{"compound": "orthorhombic InGaNSb", "space_group": "Pmm2", "method": "PBE", "density [g/cc]": 6.102, "mean NN distance [angstrom]": 2.241, "a-axis lattice constant [angstrom]": 3.300, "length of lattice vector b [angstrom]": 4.299, "c [angstrom]": 6.145, "N-site bond length averaged over the 4 nearest neighbours [angstrom]": 2.143}
{"compound": "trigonal Na2PdC2", "space_group": "P-3m1", "method": "PBE", "cell volume per atom [Å³ per atom]": 18.5}
{"compound": "tetragonal HfSiS", "space_group": "P4/nmm", "system": "biaxial ε∥ = +1%, (001) plane", "method": "MACE-MPA-0 (machine-learned potential)", "cell volume per atom [Å³ per atom]": 16.8, "experiment": "unstrained HfSiS (P4/nmm): volume = 16.52 Å³/atom (diffraction)"}
{"compound": "monoclinic VPtTe4", "space_group": "P2/m", "method": "PBEsol", "a-axis lattice constant [angstrom]": 5.699, "length of lattice vector b [angstrom]": 3.828, "c [angstrom]": 6.847, "density [g/cc]": 8.410, "mean NN distance [angstrom]": 2.684, "angle between the a and c axes of the conventional cell [degrees]": 91.02}
{"compound": "Sn2SbTaO6", "space_group": "Pmm2", "method": "LDA", "cell volume per atom [Å³ per atom]": 15.1}
{"compound": "SnSi5", "space_group": "C2/m", "method": "GFN1-xTB (tight binding)", "G_Hill [GPa]": 36.51, "Young's modulus (Voigt–Reuss–Hill average) [GPa]": 94.55, "isotropic Poisson ratio (VRH)": 0.295, "Vickers hardness HV from an empirical formula [GPa]": 5.513, "longitudinal acoustic velocity (polycrystalline average) [km/s]": 6.392, "isotropic aggregate VS [km/s]": 3.449}
{"compound": "monoclinic Ti2VMoN4", "space_group": "Cm", "method": "PBE", "N(E) within ~0.2 eV of EF [states/eV per atom]": 0.481}
{"compound": "monoclinic thallium(I) carbonate (Tl2CO3)", "space_group": "C2/m", "system": "biaxial ε∥ = +3%, (010) plane", "method": "r2SCAN", "longest C–neighbour distance in the first coordination sphere [angstrom]": 1.305, "ε⊥ (normal to the (010) plane) [%]": -2.230}
{"compound": "cubic sodium oxide (Na2O)", "space_group": "Pn-3m", "system": "P = 2 GPa", "method": "PBE+D3(BJ)", "theoretical minimum direct energy gap [eV]": 0.705}
{"compound": "BiSbSeTe2", "space_group": "Cm", "method": "PBE+D3(BJ)", "cell volume per atom [Å³ per atom]": 30.9}
{"compound": "monoclinic InGaN2", "space_group": "Cm", "system": "+1.5% axial strain in the [100] direction", "method": "PBEsol", "theoretical minimum direct energy gap [eV]": 0.270, "experiment": "In0.5Ga0.5N (alloy, wurtzite, P63mc): band gap = 1.75 eV (film, 295 K, optical absorption)"}
{"compound": "Ca2CoVO6", "space_group": "P4/mmm", "method": "PBEsol", "magnetic moment per atom [μB per atom]": 0.17}
{"compound": "monoclinic W6C5", "space_group": "C2/m", "system": "+1.5% [100] uniaxial strain, lateral dimensions fixed", "method": "PBE", "N(E) within ~0.4 eV of EF [states/eV per atom]": 0.357, "E(ε) − E(0) [meV per atom]": 4.763, "uniaxial tensile stress (negative in compression) [GPa]": 8.785}
{"compound": "monoclinic Cs2Ag2CrO4", "space_group": "C2/m", "method": "PBE+U", "ΔEf [eV atom⁻¹]": -1.12}
{"compound": "CuPt-ordered InGaAs2", "space_group": "R3m", "system": "biaxial ε∥ = +2%, (0001) plane", "method": "PBEsol", "E(ε) − E(0) [meV per atom]": 7.423, "mean in-plane normal stress in the tension-positive convention [GPa]": 2.329}
{"compound": "CaAl2HfO6", "space_group": "Imm2", "method": "PBE", "longest Ca–neighbour distance in the first coordination sphere [angstrom]": 2.398}
{"compound": "antiperovskite Ca3SnO", "method": "revPBE+D3(BJ)", "remark": "without LO-TO splitting", "highest Γ-point phonon frequency [cm^-1]": 309}
{"compound": "cubic V6PtSi", "space_group": "Pm-3", "system": "biaxial ε∥ = -1.5%, (001) plane", "method": "PBE", "density [g/cc]": 8.296, "mean NN distance [angstrom]": 2.393, "d_min(Si–first shell) [angstrom]": 2.613, "longest Si–neighbour distance in the first coordination sphere [angstrom]": 2.662, "ε⊥ (normal to the (001) plane) [%]": 1.183}
{"compound": "orthorhombic Pb2SnS2Se", "space_group": "Imm2", "method": "PET-MAD-S 1.6 (machine-learned potential)", "lowest optical phonon frequency at Γ (imaginary shown as negative) [cm^-1]": -122.6}
{"compound": "Sn5C4Ge", "space_group": "R3m", "system": "at 10 GPa", "method": "PBEsol", "cell volume per atom [Å³ per atom]": 16.5}
{"compound": "trigonal GeBiSb3S7", "space_group": "P3m1", "method": "r2SCAN+rVV10", "remark": "doubtful", "hole effective mass mh* harmonically averaged over directions [m_0]": 0.703}
{"compound": "paraelectric lithium niobate", "space_group": "R-3c", "method": "PET-MAD-S 1.6 (machine-learned potential)", "cell volume per atom [Å³ per atom]": 10.6, "experiment": "volume = 10.29 Å³/atom (diffraction)"}
{"compound": "rhombohedral Y2PbZrO6", "space_group": "R32", "method": "PBEsol", "cell volume per atom [Å³ per atom]": 14.7}
{"compound": "t-lanthanum niobate", "system": "+3% [110]/[001] shear strain", "method": "PBE", "remark": "doubtful", "hole effective mass mh* harmonically averaged over directions [m_0]": 2.256}
{"compound": "monoclinic Sc2GaAlN4", "space_group": "Cm", "system": "biaxial ε∥ = -4.5%, (001) plane", "method": "CHGNet 0.3.0 (machine-learned potential)", "E(ε) − E(0) [meV per atom]": 35.49, "mean in-plane normal stress in the tension-positive convention [GPa]": -8.986}
{"compound": "tetragonal CaMnSi", "space_group": "P4/nmm", "method": "MACE-MPA-0 (machine-learned potential)", "remark": "doubtful: it relaxed to a cell whose proportions differ from the given one's by over 8%", "cell volume per atom [Å³ per atom]": 20.7, "experiment": "volume = 20.81 Å³/atom (diffraction)"}
{"compound": "tetragonal NiCoSi2", "space_group": "P4/mmm", "system": "in the IrCoSi2 lattice", "method": "TPSS", "theoretical band gap [eV]": 0.00}
{"compound": "trigonal Ga5AlN6", "space_group": "P3m1", "method": "HSE06@PBE", "theoretical minimum direct energy gap [eV]": 3.204}
{"compound": "zinc blende gallium nitride", "space_group": "F-43m", "system": "biaxial ε∥ = +1%, (110) plane", "method": "LDA", "hole effective mass mh* harmonically averaged over directions [m_0]": 0.348, "E(ε) − E(0) [meV per atom]": 2.762, "mean in-plane normal stress in the tension-positive convention [GPa]": 4.230, "experiment": "unstrained GaN (phase not stated): hole mass = 0.6 m_e (4 K)"}
{"compound": "monoclinic AgInSn", "space_group": "Cm", "method": "PBEsol", "theoretical band gap [eV]": 0.00}
{"compound": "Cd6SeS2Te3", "space_group": "P31m", "method": "PET-OMat-S (machine-learned potential)", "remark": "without LO-TO splitting", "highest Γ-point phonon frequency [cm^-1]": 245}
{"compound": "trigonal PbSiCSn", "space_group": "P3m1", "method": "r2SCAN", "remark": "doubtful: it includes the strain energy of another functional's geometry", "ΔEf [eV atom⁻¹]": 0.49}